Relaxed structures from a DFT study of P on O's site in Ga2O3 (C2/m)

They can include metastable forms and reference structures, such as a clean host or a free molecule. Learned potentials proposed many of the starting structures, and made any amorphous part.

A periodic cell (Ga64O95P, charge +7), relaxed in r2SCAN with forces of up to 0.11 eV/Å left:
160
Lattice="0 -12.1589 0 10.8679 0 5.6456 -2.7772 -6.0795 11.2817" pbc="T T T"
O -0.285 -10.599 1.285
O -0.27 -1.479 1.316
O -0.318 -7.584 1.352
Ga 0.722 -9.082 1.633
Ga 0.649 -6.026 1.635
Ga 0.683 -12.105 1.689
Ga 0.716 -3.008 1.654
O 3.582 -10.683 2.204
O 3.497 -7.594 2.237
O 3.553 -4.564 2.228
O 3.763 -1.468 2.198
O 1.194 -12.144 3.44
O 1.178 -9.115 3.416
O 1.132 -6.017 3.405
O 1.233 -2.977 3.411
Ga 3.914 -10.56 3.96
Ga 4.042 -7.572 3.978
Ga 4.053 -4.584 3.98
Ga 4.006 -1.603 3.98
O 5.044 -9.136 4.226
O 5.08 -3.053 4.241
O 5.065 -6.087 4.299
O 5.039 -12.136 4.409
Ga 6.969 -3.2 4.449
Ga 0.794 -7.558 4.519
Ga 0.746 -13.67 4.571
Ga 0.749 -10.617 4.576
Ga 6.973 -6.095 4.58
Ga 0.817 -4.498 4.564
Ga 6.841 -8.948 4.732
O 8.858 -12.173 4.981
O 8.676 -9.325 5.15
O 2.673 -7.576 5.239
O 2.74 -13.643 5.293
O 2.672 -10.664 5.303
O 8.833 -6.091 5.319
O 2.735 -4.519 5.283
O 8.774 -2.954 5.279
O 6.655 -10.799 5.75
P 5.782 -12.035 5.781
O 0.639 -6.042 5.95
O 6.783 -4.544 5.95
O 6.587 -13.353 5.962
O 0.591 -12.155 5.989
O 0.635 -9.134 5.995
O 0.673 -2.995 5.968
O 6.782 -7.571 6.054
Ga 8.795 -1.411 6.513
Ga 2.397 -12.208 6.624
Ga 2.482 -9.029 6.601
Ga 2.508 -6.07 6.611
Ga 8.701 -10.561 6.662
Ga 8.629 -4.535 6.662
Ga 2.622 -3.011 6.65
Ga 8.651 -7.491 6.796
O 4.715 -12.052 6.878
O 4.408 -9.099 6.884
O -1.688 -13.723 7.017
O -1.682 -10.621 7.012
O 4.393 -6.165 7.044
O 10.498 -4.475 7.034
O 4.603 -3.057 7.014
O -1.681 -7.551 7.095
O -1.69 -4.565 7.076
Ga 5.414 -4.699 7.248
Ga -0.642 -15.21 7.299
Ga -0.761 -12.172 7.306
Ga -0.699 -9.102 7.313
Ga 5.429 -7.659 7.338
Ga -0.626 -6.054 7.308
Ga 6.088 -2.114 7.562
O 8.313 -12.118 7.678
O 2.308 -13.671 7.831
O 8.276 -9.087 7.79
O 2.141 -7.566 7.835
O 2.185 -4.54 7.769
O 7.975 -2.822 7.758
O 2.538 -10.693 7.86
O 8.26 -5.983 7.896
Ga 4.51 -10.521 8.008
O 5.946 -4.543 9.012
O -0.08 -15.206 9.078
O -0.18 -12.152 9.056
O 5.907 -10.635 9.128
O -0.112 -9.166 9.068
O 5.931 -7.616 9.086
O -0.156 -6.035 9.114
O 5.914 -13.659 9.205
Ga 8.716 -12.124 9.533
Ga 2.645 -4.59 9.482
Ga 2.685 -13.685 9.634
Ga 8.767 -9.092 9.58
Ga 2.675 -7.601 9.584
Ga 8.701 -2.978 9.567
Ga 8.808 -6.016 9.664
O 9.73 -13.642 9.767
O 3.674 -12.117 9.841
Ga 2.523 -10.664 9.765
O 9.744 -10.629 9.811
O 3.671 -9.177 9.765
O -2.378 -7.674 9.901
O 9.755 -7.572 9.894
O 9.75 -4.454 9.851
O 3.628 -15.257 10.001
O 3.655 -6.067 10.079
Ga -0.594 -16.66 10.211
Ga -0.543 -13.668 10.21
Ga -0.62 -10.661 10.231
Ga -0.478 -7.642 10.197
Ga 5.643 -6.069 10.176
Ga 5.571 -15.206 10.286
Ga 5.571 -12.141 10.345
Ga 5.62 -9.114 10.304
O 7.448 -15.204 10.937
O 1.332 -13.675 10.936
O 7.464 -12.147 10.923
O 7.482 -9.108 10.93
O 1.23 -10.663 10.988
O 1.379 -7.571 10.954
O 7.469 -6.067 11.004
O 1.705 -16.821 11.148
O 5.391 -4.561 11.531
O -0.669 -15.251 11.625
O -0.778 -12.166 11.627
O -0.717 -9.077 11.647
O 5.407 -7.607 11.602
O -0.783 -6.035 11.6
O 5.382 -13.674 11.67
O 5.408 -10.627 11.669
Ga 3.623 -16.723 12.043
Ga 7.282 -13.685 12.339
Ga 1.113 -9.153 12.344
Ga 7.325 -7.636 12.282
Ga 0.96 -6.089 12.306
Ga 7.292 -4.517 12.309
Ga 1.143 -15.14 12.377
Ga 1.104 -12.178 12.362
Ga 7.299 -10.652 12.354
O 3.024 -9.213 12.521
O 3.031 -12.219 12.642
O 3.025 -15.196 12.804
Ga 4.004 -7.729 12.787
Ga 4.039 -10.72 12.908
Ga 4.077 -13.711 12.982
O 3.715 -5.91 13.315
O 6.83 -15.229 13.475
O 6.943 -12.176 13.497
O 6.95 -9.099 13.474
O 6.784 -6.039 13.623
O 4.606 -7.913 14.539
Ga 5.145 -6.182 14.599
O 4.59 -10.748 14.654
O 4.549 -13.708 14.754
Ga 7.337 -15.173 15.228
Ga 7.388 -9.129 15.241
Ga 7.398 -12.184 15.274
Ga 7.728 -6.079 15.29
O 8.434 -16.623 15.523
O 8.391 -13.712 15.56
O 8.357 -10.641 15.583

A periodic cell (Ga32O47P, charge +7), relaxed in HSE06 with forces of up to 0.16 eV/Å left:
80
Lattice="7.5168 1.5199 -5.6385 -6.1282 7.5993 -0.0024 4.7396 7.5993 5.6432" pbc="T T T"
O 3.438 6.065 -5.257
Ga 5.289 3.086 -4.662
Ga 5.344 6.028 -4.646
O 7.155 2.99 -4.189
O 1.183 7.636 -4.208
Ga 8.23 4.469 -3.997
Ga 2.127 9.167 -3.973
Ga 2.155 6.126 -3.939
O 4.617 1.349 -3.558
O 5.194 7.598 -3.503
O 4.895 4.537 -3.444
O 2.642 3.102 -2.192
O 8.603 7.573 -2.181
Ga 4.06 7.682 -2.171
O 2.736 9.012 -2.174
O 2.803 11.93 -2.245
O 2.715 6.338 -2.108
Ga -0.831 6.033 -1.765
Ga -0.871 9.122 -1.758
Ga 5.007 10.99 -1.754
Ga 5.332 4.437 -1.693
O 0.119 7.602 -1.605
O 0.279 10.55 -1.494
O 0.333 4.645 -1.394
O 6.524 5.934 -1.297
Ga 8.61 5.891 -1.267
O 6.359 12.123 -1.292
Ga 8.573 9.16 -1.137
Ga 2.206 4.515 -0.979
Ga 2.191 1.565 -0.925
Ga 2.142 10.551 -0.933
Ga 1.71 7.548 -0.784
O 4.92 7.694 -0.484
O -2.027 6.028 -0.374
O 4.124 13.748 -0.377
O 4.086 4.651 -0.312
O 10.272 9.038 -0.35
O -2.027 9.178 -0.341
O 4.101 10.561 -0.255
P 6.183 6.878 -0.134
O 7.509 7.656 0.138
O 2.072 9.03 0.346
O 8.16 10.578 0.298
O 2.082 12.152 0.287
O 2.074 3.054 0.395
O 2.001 6.085 0.41
O -4.043 7.621 0.427
Ga -2.133 7.591 0.943
Ga -2.118 10.627 1.036
Ga 4.163 15.141 1.016
Ga 3.917 12.161 1.104
Ga 3.736 5.955 1.248
O 5.872 6.12 1.168
O -0.217 7.591 1.187
Ga 4.09 9.217 1.229
O -0.215 10.704 1.297
O -0.289 4.447 1.446
O 5.988 9.239 1.513
O 5.807 12.297 1.464
Ga 0.648 9.136 1.635
Ga 0.54 6.027 1.699
Ga 6.857 10.843 1.668
Ga 0.831 12.154 1.678
Ga 7.507 8.264 1.978
O 3.432 13.731 2.101
O 3.693 7.602 2.152
O -2.38 9.066 2.178
O 3.605 4.484 2.315
O 3.551 10.68 2.27
O 1.07 9.095 3.399
O 1.107 12.169 3.451
O 1.231 15.237 3.604
Ga 4.164 7.649 3.967
Ga 4.086 10.698 4.036
Ga -1.921 12.219 4.051
O 5.054 9.179 4.33
O -1.018 13.743 4.281
Ga 0.779 10.63 4.579
Ga 0.847 13.674 4.659
O 2.689 10.618 5.267

A periodic cell (Ga32O47P, charge +6, net moment 1 μB), relaxed in HSE06:
80
Lattice="7.5168 1.5199 -5.6385 -6.1282 7.5993 -0.0024 4.7396 7.5993 5.6432" pbc="T T T"
O 3.46 6.068 -5.19
Ga 5.396 3.066 -4.619
Ga 5.304 6.086 -4.447
O 7.273 3.002 -4.339
O 1.151 7.607 -4.222
Ga 2.163 9.121 -3.956
Ga 2.108 6.07 -3.921
O 4.929 1.518 -3.657
O 5.044 4.504 -3.408
O 4.985 7.605 -3.343
O 8.691 7.536 -2.411
O 2.576 12.106 -2.261
O 2.626 6.092 -2.188
O 2.63 9.092 -2.206
O 2.596 3.148 -2.135
Ga -0.795 9.112 -1.908
Ga -0.77 6.127 -1.7
Ga 5.328 10.746 -1.696
Ga 5.477 4.509 -1.617
O 0.259 4.588 -1.551
Ga 5.403 7.526 -1.596
O 6.469 6.064 -1.364
O 0.235 7.656 -1.365
O 6.396 12.198 -1.355
Ga 8.347 6.047 -1.278
O 0.28 10.521 -1.302
O 6.392 9.174 -1.221
Ga 2.218 7.582 -1.101
Ga 2.232 10.613 -1.119
Ga 2.316 4.642 -0.958
Ga 2.347 1.633 -0.932
O 10.435 9.13 -0.555
O 4 13.813 -0.411
O 4.19 4.633 -0.285
O -2.005 6.03 -0.301
O -1.851 9.159 -0.337
O 4.074 10.646 -0.346
O 4.166 7.633 -0.221
P 7.151 9.279 0.148
O 8.033 10.507 0.125
O 2.066 6.131 0.316
O 7.94 7.957 0.316
O 1.997 9.101 0.274
O 2.116 3.102 0.404
O -4.031 7.651 0.39
O 2.033 12.129 0.354
Ga 0.19 9.11 0.606
Ga 4.145 15.307 0.835
Ga 3.835 12.247 0.939
Ga 3.763 9.124 0.997
Ga 4.092 6.115 1.069
Ga -2.236 7.578 1.132
O -0.312 4.482 1.24
Ga -2.216 10.742 1.151
O 6.092 9.298 1.263
O 5.689 12.304 1.349
O -0.349 7.587 1.422
Ga 0.621 6.034 1.456
O 6.044 6.086 1.503
O -0.342 10.585 1.489
Ga 0.713 3.008 1.612
Ga 0.713 12.025 1.704
Ga 7.536 7.073 1.941
O 3.257 13.904 2.134
O 3.638 4.685 2.245
O -2.58 9.144 2.203
O 3.894 10.612 2.222
O 3.566 7.677 2.351
Ga 5.916 10.817 2.393
Ga 1.853 7.71 3.481
O 1.27 12.102 3.474
O 1.229 15.266 3.6
Ga 4.508 7.683 4.006
Ga -2.051 12.25 3.994
Ga 3.901 10.702 4.125
O 5.195 9.339 4.172
O -0.942 13.66 4.348
Ga 0.691 10.8 4.729
Ga 0.919 13.685 4.713
O 2.532 10.464 5.259

A periodic cell (Ga32O47P, charge +5), relaxed in HSE06 with forces of up to 0.21 eV/Å left:
80
Lattice="7.5168 1.5199 -5.6385 -6.1282 7.5993 -0.0024 4.7396 7.5993 5.6432" pbc="T T T"
O 3.435 6.072 -5.192
Ga 5.412 3.084 -4.532
Ga 5.301 6.102 -4.487
O 7.293 3.014 -4.336
O 1.152 7.635 -4.256
Ga 2.09 6.103 -3.912
Ga 2.176 9.131 -3.92
O 4.975 1.538 -3.566
O 5.004 4.559 -3.415
O 5.008 7.635 -3.401
O 8.731 7.563 -2.442
O 2.618 12.105 -2.255
O 2.553 3.169 -2.18
O 2.624 6.105 -2.182
O 2.61 9.099 -2.157
Ga -0.789 6.097 -1.758
Ga -0.69 9.114 -1.74
Ga 5.265 10.747 -1.721
O 0.224 4.556 -1.588
Ga 5.504 4.558 -1.65
Ga 5.387 7.548 -1.649
O 0.259 7.565 -1.504
O 6.497 6.113 -1.392
O 0.311 10.613 -1.429
O 6.362 12.176 -1.36
Ga 8.369 6.082 -1.349
O 6.379 9.196 -1.232
Ga 2.147 7.588 -1.056
Ga 2.315 1.643 -0.986
Ga 2.359 4.637 -0.968
Ga 2.164 10.611 -1.044
O 10.412 9.144 -0.587
O -2.03 6.024 -0.363
O -1.988 9.159 -0.4
O 3.97 13.836 -0.42
O 4.225 4.621 -0.312
O 4.188 7.616 -0.251
O 4.06 10.655 -0.346
P 7.114 9.316 0.149
O 8.004 10.537 0.131
O 2.088 6.107 0.32
O 7.921 8.013 0.34
O 2.023 9.079 0.346
O 2.128 3.117 0.378
O -4.052 7.622 0.392
O 2.013 12.092 0.367
Ga 3.806 12.263 0.902
Ga 4.128 15.36 0.857
Ga -2.196 7.62 1.015
Ga 3.83 9.103 0.97
Ga 4.099 6.098 1.065
Ga -2.131 10.656 1.052
O -0.307 4.46 1.236
O 6.038 9.354 1.243
O -0.335 7.55 1.271
O 5.641 12.358 1.342
Ga 0.618 6.012 1.435
O 6.049 6.064 1.459
O -0.266 10.512 1.456
Ga 0.759 3.002 1.61
Ga 0.71 8.998 1.708
Ga 0.691 12.015 1.705
Ga 7.517 7.071 1.927
O 3.203 13.92 2.103
O 3.689 4.609 2.191
O -2.553 9.122 2.169
O 3.868 10.598 2.222
O 3.657 7.634 2.321
Ga 5.84 10.882 2.407
Ga 1.879 7.779 3.45
O 1.243 12.068 3.479
O 1.037 15.242 3.567
Ga 4.536 7.657 3.992
Ga -2.093 12.22 3.959
Ga 3.86 10.673 4.133
O 5.155 9.336 4.205
O -0.986 13.61 4.35
Ga 0.868 13.669 4.72
Ga 0.661 10.782 4.755
O 2.515 10.471 5.301

A periodic cell (Ga32O47P, charge +4, net moment 1 μB), relaxed in HSE06 with forces of up to 0.11 eV/Å left:
80
Lattice="7.5168 1.5199 -5.6385 -6.1282 7.5993 -0.0024 4.7396 7.5993 5.6432" pbc="T T T"
O 3.465 6.012 -5.302
Ga 5.4 2.996 -4.578
Ga 5.29 5.996 -4.616
O 7.271 2.969 -4.281
O 1.199 7.586 -4.214
Ga 8.214 4.505 -3.982
Ga 2.202 6.086 -3.943
Ga 2.182 9.103 -3.902
O 4.961 1.465 -3.52
O 4.93 4.463 -3.452
O 4.978 7.56 -3.479
O 8.629 7.458 -2.382
O 2.844 6.192 -2.167
O 2.51 12.134 -2.214
O 2.621 3.092 -2.134
O 2.628 9.092 -2.135
Ga 4.748 7.088 -1.775
Ga 5.399 4.415 -1.65
Ga -0.729 6.058 -1.711
Ga -0.749 9.061 -1.716
Ga 5.402 10.632 -1.586
Ga 5.4 13.686 -1.608
O 0.333 4.584 -1.414
O 6.25 6.041 -1.417
O 0.273 7.566 -1.413
O 0.29 10.54 -1.4
O 6.411 12.157 -1.335
Ga 8.194 6.036 -1.152
Ga 2.186 10.64 -1.059
Ga 2.285 1.569 -0.952
Ga 2.235 4.578 -0.975
Ga 2.095 7.648 -0.952
P 7.316 9.243 -0.466
O -2.008 6.044 -0.361
O 10.355 9.098 -0.406
O 3.98 13.809 -0.365
O 4.08 4.584 -0.316
O -2.001 9.112 -0.331
O 4.063 10.683 -0.316
O 4.025 7.622 -0.176
O 7.715 7.87 0.244
O 1.989 6.088 0.346
O 1.978 12.24 0.321
O 2.074 3.041 0.421
O -4.057 7.603 0.39
O 1.991 9.147 0.378
O 7.883 10.438 0.424
Ga 3.857 6.057 1.123
Ga -2.204 7.59 1.052
Ga 3.819 9.187 1.097
Ga -2.229 10.663 1.121
Ga 3.853 12.223 1.057
Ga 4.103 15.182 1.056
O -0.353 4.436 1.275
O -0.352 10.742 1.347
O -0.32 7.591 1.393
O 5.747 9.169 1.373
O 5.799 12.27 1.438
Ga 0.534 5.988 1.501
O 5.739 6.125 1.468
Ga 0.539 9.197 1.519
Ga 0.667 12.231 1.646
Ga 6.672 7.624 1.816
Ga 6.613 10.724 1.886
O 3.587 10.697 2.233
O 3.496 13.748 2.17
O 3.534 4.575 2.272
O -2.47 9.075 2.279
O 3.42 7.617 2.479
O 1.157 9.254 3.262
O 1.222 12.207 3.391
O 1.14 15.24 3.499
Ga 1.812 7.584 3.647
Ga 4.028 10.673 4.016
Ga 4.402 7.616 4.143
O 5.146 9.23 4.265
O -0.999 13.601 4.336
Ga 0.808 10.728 4.474
Ga 0.899 13.669 4.627
O 2.625 10.491 5.253

A periodic cell (Ga32O47P, charge +3), relaxed in HSE06 with forces of up to 0.13 eV/Å left:
80
Lattice="7.5168 1.5199 -5.6385 -6.1282 7.5993 -0.0024 4.7396 7.5993 5.6432" pbc="T T T"
O 3.463 6.031 -5.306
Ga 5.36 2.989 -4.593
Ga 5.287 5.997 -4.621
O 7.244 2.974 -4.259
O 1.191 7.581 -4.2
Ga 8.199 4.505 -3.982
Ga 2.197 6.08 -3.948
Ga 2.161 9.108 -3.912
O 4.946 1.461 -3.506
O 4.917 4.466 -3.453
O 4.984 7.559 -3.473
O 8.729 7.374 -2.425
O 2.838 6.188 -2.175
O 2.498 12.127 -2.216
O 2.61 3.084 -2.139
O 2.629 9.084 -2.149
Ga 4.768 7.102 -1.764
Ga 5.395 4.411 -1.653
Ga -0.736 6.06 -1.716
Ga -0.75 9.063 -1.708
Ga 5.406 13.66 -1.612
Ga 5.491 10.537 -1.524
O 0.33 4.588 -1.416
O 6.253 6.035 -1.43
O 0.267 7.566 -1.394
O 0.294 10.54 -1.404
O 6.433 12.147 -1.34
Ga 8.201 6.045 -1.155
Ga 2.209 10.638 -1.066
Ga 2.267 1.567 -0.958
Ga 2.238 4.575 -0.985
Ga 2.1 7.643 -0.962
P 7.427 9.253 -0.574
O -2.009 6.062 -0.358
O 10.375 9.089 -0.378
O 3.996 13.79 -0.359
O 4.076 4.581 -0.323
O -2.005 9.106 -0.32
O 4.066 10.686 -0.313
O 4.023 7.621 -0.182
O 7.669 7.86 0.235
O 1.989 6.084 0.332
O 1.972 12.249 0.314
O 2.068 3.035 0.425
O -4.062 7.606 0.394
O 1.993 9.146 0.354
O 7.909 10.443 0.441
Ga 3.862 12.224 1.042
Ga 4.096 15.191 1.043
Ga 3.843 6.062 1.137
Ga -2.199 7.6 1.075
Ga 3.802 9.195 1.121
Ga -2.231 10.642 1.144
O -0.358 4.441 1.261
O -0.349 10.746 1.328
O -0.299 7.596 1.445
O 5.805 12.261 1.437
Ga 0.552 5.98 1.507
O 5.724 6.125 1.471
Ga 0.563 9.212 1.52
O 5.673 9.17 1.5
Ga 0.664 12.241 1.642
Ga 6.647 7.644 1.794
Ga 6.627 10.702 1.854
O 3.565 10.729 2.233
O 3.499 13.755 2.164
O 3.551 4.558 2.266
O -2.452 9.066 2.315
O 3.378 7.61 2.469
O 1.287 9.354 3.199
O 1.221 12.242 3.389
O 1.125 15.248 3.492
Ga 1.707 7.591 3.705
Ga 4.024 10.673 4.006
Ga 4.363 7.61 4.108
O 5.115 9.22 4.307
O -1.017 13.604 4.333
Ga 0.82 10.739 4.446
Ga 0.884 13.688 4.627
O 2.627 10.518 5.26

A periodic cell (Ga32O47P, charge +7), relaxed in DD-RSH-CAM:
80
Lattice="7.5168 1.5199 -5.6385 -6.1282 7.5993 -0.0024 4.7396 7.5993 5.6432" pbc="T T T"
O 3.441 6.06 -5.261
Ga 5.309 3.105 -4.678
Ga 5.344 6.037 -4.655
O 7.165 2.995 -4.2
O 1.188 7.648 -4.179
Ga 8.216 4.485 -3.989
Ga 2.133 9.175 -3.971
Ga 2.156 6.139 -3.949
O 4.62 1.321 -3.55
O 5.147 7.595 -3.527
O 4.932 4.538 -3.448
O 2.618 3.097 -2.193
O 8.578 7.584 -2.164
Ga 4.06 7.681 -2.173
O 2.741 9.01 -2.173
O 2.735 11.952 -2.233
O 2.708 6.36 -2.111
Ga -0.817 6.034 -1.753
Ga 5.334 4.424 -1.693
Ga -0.87 9.113 -1.749
Ga 5.042 10.974 -1.744
O 0.106 7.6 -1.549
O 0.268 10.539 -1.491
O 0.339 4.646 -1.39
O 6.528 5.91 -1.276
O 6.36 12.128 -1.301
Ga 8.594 5.9 -1.245
Ga 8.61 9.177 -1.15
Ga 2.2 4.498 -0.964
Ga 2.182 1.556 -0.921
Ga 2.144 10.551 -0.933
Ga 1.724 7.549 -0.799
O 4.944 7.671 -0.503
O -2.042 6.034 -0.391
O 10.289 9.044 -0.356
O 4.118 13.756 -0.384
O 4.069 4.639 -0.329
O -2.043 9.17 -0.347
O 4.099 10.555 -0.269
P 6.182 6.854 -0.13
O 7.496 7.611 0.165
O 2.048 9.03 0.335
O 8.187 10.582 0.305
O 2.091 12.135 0.314
O 2.064 3.053 0.401
O 2.003 6.1 0.421
O -4.048 7.627 0.422
Ga -2.144 7.595 0.945
Ga -2.131 10.618 1.034
Ga 4.182 15.142 1.012
O 5.837 6.079 1.142
Ga 3.924 12.166 1.111
Ga 3.739 5.954 1.236
Ga 4.128 9.231 1.236
O -0.248 7.592 1.251
O -0.233 10.684 1.297
O -0.289 4.466 1.434
O 5.826 12.304 1.445
O 6.016 9.255 1.486
Ga 0.649 9.132 1.629
Ga 0.545 6.036 1.704
Ga 6.871 10.857 1.666
Ga 0.802 12.136 1.668
Ga 7.522 8.28 1.976
O 3.739 7.608 2.139
O 3.493 13.727 2.107
O -2.415 9.074 2.183
O 3.627 4.488 2.303
O 3.605 10.687 2.269
O 1.061 9.11 3.4
O 1.069 12.17 3.44
O 1.172 15.241 3.586
Ga 4.189 7.644 3.96
Ga 4.097 10.7 4.04
Ga -1.933 12.216 4.043
O 5.052 9.18 4.325
O -1.032 13.731 4.309
Ga 0.779 10.641 4.582
Ga 0.843 13.676 4.64
O 2.695 10.63 5.259

A periodic cell (Ga32O47P, charge +6, net moment 1 μB), relaxed in DD-RSH-CAM with forces of up to 0.13 eV/Å left:
80
Lattice="7.5168 1.5199 -5.6385 -6.1282 7.5993 -0.0024 4.7396 7.5993 5.6432" pbc="T T T"
O 3.464 6.064 -5.168
Ga 5.416 3.083 -4.613
Ga 5.313 6.095 -4.44
O 7.284 3.007 -4.346
O 1.153 7.611 -4.243
Ga 2.155 9.122 -3.96
Ga 2.095 6.079 -3.923
O 4.975 1.535 -3.662
O 5.082 4.514 -3.402
O 5.026 7.608 -3.334
O 8.683 7.523 -2.423
O 2.54 12.094 -2.262
O 2.581 6.095 -2.186
O 2.59 9.087 -2.207
O 2.547 3.157 -2.115
Ga -0.79 9.113 -1.907
Ga -0.78 6.123 -1.7
Ga 5.336 10.746 -1.688
Ga 5.491 4.514 -1.61
O 0.229 4.581 -1.558
Ga 5.419 7.529 -1.584
O 6.477 6.068 -1.352
O 0.222 7.651 -1.375
Ga 8.35 6.036 -1.293
O 0.276 10.519 -1.3
O 6.391 12.197 -1.339
O 6.381 9.176 -1.185
Ga 2.205 7.579 -1.1
Ga 2.226 10.603 -1.12
Ga 2.318 4.647 -0.955
Ga 2.34 1.632 -0.93
O 10.449 9.105 -0.573
O -1.866 9.164 -0.356
O 4.063 10.643 -0.361
O 3.99 13.811 -0.42
O 4.188 4.644 -0.297
O -2.021 6.025 -0.308
O 4.167 7.632 -0.226
O 8.042 10.509 0.115
P 7.154 9.298 0.161
O 2.064 6.124 0.314
O 1.998 9.091 0.267
O 2.127 3.099 0.414
O -4.024 7.644 0.409
O 7.933 7.989 0.352
O 2.039 12.116 0.369
Ga 0.195 9.114 0.604
Ga 4.144 15.314 0.83
Ga 3.832 12.247 0.921
Ga 3.76 9.118 0.988
Ga 4.104 6.109 1.061
Ga -2.236 7.579 1.133
Ga -2.21 10.737 1.145
O -0.305 4.485 1.242
O 6.101 9.345 1.261
Ga 0.62 6.035 1.449
O -0.351 7.58 1.372
O 5.661 12.327 1.366
O 6.059 6.083 1.499
O -0.339 10.596 1.45
Ga 0.715 3.011 1.605
Ga 0.713 12.024 1.713
Ga 7.541 7.074 1.951
O 3.247 13.929 2.131
O 3.681 4.678 2.239
O -2.533 9.142 2.207
O 3.909 10.594 2.214
O 3.59 7.666 2.348
Ga 5.896 10.836 2.392
Ga 1.89 7.671 3.479
O 1.234 12.098 3.487
O 1.183 15.261 3.607
Ga 4.525 7.673 4.001
Ga -2.046 12.245 3.996
Ga 3.901 10.684 4.119
O 5.185 9.329 4.191
O -0.944 13.651 4.351
Ga 0.908 13.685 4.722
Ga 0.69 10.806 4.754
O 2.532 10.458 5.256

A periodic cell (Ga32O47P, charge +5), relaxed in DD-RSH-CAM with forces of up to 0.27 eV/Å left:
80
Lattice="7.5168 1.5199 -5.6385 -6.1282 7.5993 -0.0024 4.7396 7.5993 5.6432" pbc="T T T"
O 3.438 6.08 -5.168
Ga 5.423 3.126 -4.492
Ga 5.31 6.124 -4.478
O 7.296 3.021 -4.337
O 1.14 7.639 -4.277
Ga 2.065 6.109 -3.919
Ga 2.157 9.129 -3.927
O 5.017 1.565 -3.571
O 5.043 4.592 -3.391
O 5.061 7.646 -3.387
O 8.724 7.541 -2.477
O 2.578 12.093 -2.263
O 2.499 3.179 -2.153
O 2.58 6.103 -2.189
O 2.565 9.086 -2.164
Ga -0.812 6.091 -1.769
Ga -0.69 9.113 -1.735
Ga 5.288 10.75 -1.713
O 0.159 4.535 -1.624
Ga 5.538 4.566 -1.629
Ga 5.416 7.557 -1.632
O 0.236 7.554 -1.512
O 6.516 6.12 -1.374
Ga 8.381 6.079 -1.382
O 0.308 10.608 -1.423
O 6.363 12.183 -1.344
O 6.374 9.207 -1.192
Ga 2.125 7.578 -1.064
Ga 2.3 1.644 -0.98
Ga 2.397 4.644 -0.963
Ga 2.162 10.596 -1.044
O 10.416 9.087 -0.63
O -2.044 6.028 -0.361
O -2.004 9.162 -0.411
O 4.056 10.655 -0.366
O 3.959 13.823 -0.441
O 4.237 4.627 -0.317
O 4.206 7.606 -0.249
O 7.995 10.553 0.137
P 7.109 9.345 0.175
O 2.085 6.1 0.298
O 2.039 9.063 0.331
O 2.145 3.117 0.39
O -4.046 7.617 0.413
O 7.908 8.054 0.381
O 2.021 12.056 0.384
Ga 4.115 15.375 0.845
Ga 3.808 12.26 0.858
Ga -2.191 7.626 1.017
Ga 3.837 9.091 0.961
Ga 4.137 6.096 1.064
Ga -2.12 10.652 1.055
O -0.303 4.461 1.222
O -0.33 7.547 1.234
O 6.032 9.405 1.248
Ga 0.617 6.01 1.405
O -0.254 10.514 1.445
O 5.613 12.371 1.352
O 6.073 6.05 1.468
Ga 0.76 3.006 1.597
Ga 0.709 8.991 1.669
Ga 0.709 12.003 1.723
Ga 7.514 7.081 1.941
O 3.189 13.95 2.091
O 3.733 4.61 2.187
O -2.501 9.124 2.176
O 3.871 10.56 2.215
O 3.68 7.618 2.314
Ga 5.795 10.91 2.43
Ga 1.891 7.73 3.419
O 1.217 12.065 3.503
O 1.024 15.241 3.579
Ga 4.542 7.645 3.988
Ga -2.08 12.221 3.959
Ga 3.832 10.645 4.125
O 5.138 9.323 4.228
O -0.976 13.604 4.348
Ga 0.862 13.677 4.738
Ga 0.658 10.788 4.785
O 2.506 10.458 5.313

A periodic cell (Ga32O47P, charge +4, net moment 1 μB), relaxed in DD-RSH-CAM with forces of up to 0.12 eV/Å left:
80
Lattice="7.5168 1.5199 -5.6385 -6.1282 7.5993 -0.0024 4.7396 7.5993 5.6432" pbc="T T T"
O 3.475 6.011 -5.303
Ga 5.426 2.995 -4.58
Ga 5.298 5.995 -4.626
O 7.287 2.971 -4.277
O 1.224 7.583 -4.222
Ga 8.216 4.509 -3.987
Ga 2.209 6.079 -3.949
Ga 2.187 9.103 -3.903
O 5.019 1.465 -3.52
O 4.969 4.461 -3.459
O 4.993 7.551 -3.485
O 8.613 7.466 -2.377
O 2.839 6.195 -2.17
O 2.476 12.13 -2.213
O 2.573 3.091 -2.127
O 2.594 9.094 -2.131
Ga 4.739 7.069 -1.784
Ga 5.403 4.411 -1.655
Ga -0.718 6.059 -1.706
Ga -0.733 9.059 -1.71
Ga 5.396 10.662 -1.589
Ga 5.408 13.695 -1.612
O 0.327 4.583 -1.405
O 6.242 6.036 -1.415
O 0.279 7.563 -1.407
O 0.287 10.542 -1.386
O 6.417 12.167 -1.333
Ga 8.196 6.028 -1.16
Ga 2.18 10.637 -1.057
Ga 2.229 4.574 -0.97
Ga 2.276 1.569 -0.946
Ga 2.1 7.646 -0.949
O -2.016 6.043 -0.379
O 10.356 9.104 -0.409
P 7.332 9.246 -0.445
O 3.982 13.818 -0.372
O 4.074 4.577 -0.329
O -2.007 9.107 -0.348
O 4.054 10.688 -0.326
O 4.005 7.616 -0.191
O 7.69 7.886 0.267
O 1.982 12.251 0.327
O 2.084 3.037 0.432
O 1.993 6.075 0.352
O -4.042 7.605 0.403
O 1.995 9.148 0.386
O 7.866 10.419 0.46
Ga -2.197 7.585 1.049
Ga 3.853 6.05 1.112
Ga 3.812 9.193 1.091
Ga -2.219 10.661 1.113
Ga 3.854 12.229 1.056
Ga 4.132 15.178 1.058
O -0.347 4.439 1.275
O -0.345 10.737 1.338
O -0.31 7.588 1.372
O 5.706 9.164 1.411
O 5.804 12.271 1.436
Ga 0.538 5.986 1.505
O 5.728 6.12 1.457
Ga 0.54 9.196 1.523
Ga 0.655 12.232 1.634
Ga 6.635 7.625 1.816
Ga 6.581 10.716 1.891
O 3.612 10.704 2.229
O 3.543 13.749 2.169
O 3.565 4.572 2.265
O -2.43 9.073 2.271
O 3.419 7.613 2.489
O 1.148 9.251 3.262
O 1.186 12.218 3.383
O 1.084 15.242 3.504
Ga 1.822 7.585 3.646
Ga 4.033 10.671 4.013
Ga 4.395 7.619 4.141
O 5.132 9.23 4.295
O -1.005 13.609 4.341
Ga 0.814 10.743 4.457
Ga 0.89 13.673 4.625
O 2.62 10.492 5.242
